Task: estimate the r²SCAN result for Na4Li4HfTiO8 [P-1].
Answer: volume 11 Å³/atom

Task: estimate the AM05 result for Rh7Ti [#225] (+2% biaxial strain in the (110) plane).
Answer: volume 14 Å³/atom

Task: estimate the PET-MAD-S 1.6 (machine-learned potential) result for AlTi5 [#65] (+0.8% biaxial strain in the (001) plane).
Answer: volume 17 Å³/atom

Task: estimate the PBEsol result for PdLa4O7 [#12] (-1% uniaxial strain along [001]).
Answer: volume 15 Å³/atom
In experiments on unstrained PdLa4O7 (C2/m), the volume is 15.51 Å³/atom (diffraction).